DFT results

TlMnRuO6 (P312) by HSE06 → computed band gap 2.00 eV
AgFeCr2O8 (P-3m1) by HSE06 → computed band gap 2.20 eV
GaTi4S8 (F-43m) by HSE06 → computed band gap 0.69 eV
LuSnSbO6 (P312) by HSE06 → computed band gap 4.74 eV
BaAl2Te4 (I4/m) by HSE06 → computed band gap 2.39 eV
Y2Cr2Ge2C (C2/m) by r²SCAN → computed band gap 0.00 eV
K2SrZn2O4 (C2/m) by HSE06 → computed band gap 3.52 eV
MoMnP (Pnma) by r²SCAN → computed band gap 0.00 eV
Sr2SiS4 (Pnma) by HSE06 → computed band gap 4.01 eV; vs experiment: Sr2SiS4 (P21/m): optical gap = 4.35 eV (roughly, the onset of absorption, at an unstated temperature, by diffuse reflectance, on a powder)
TlBiSeCl2 (Cmcm) by r2SCAN+rVV10 → computed band gap 0.84 eV
C11H20Cl2GeN2 (Cc) by HSE06 → computed band gap 4.55 eV
CeCu2P2 (P-3m1) by HSE06 → computed band gap 0.93 eV
Na2LiAcBr6 (R3) by HSE06 → computed band gap 5.78 eV
K2NaBiBr6 (P21/c) by HSE06 → computed band gap 4.23 eV
Ce5ZrN6 (C2/m) by HSE06 → computed band gap 0.00 eV
Na2YScO4 (P2/m) by r²SCAN → computed band gap 4.63 eV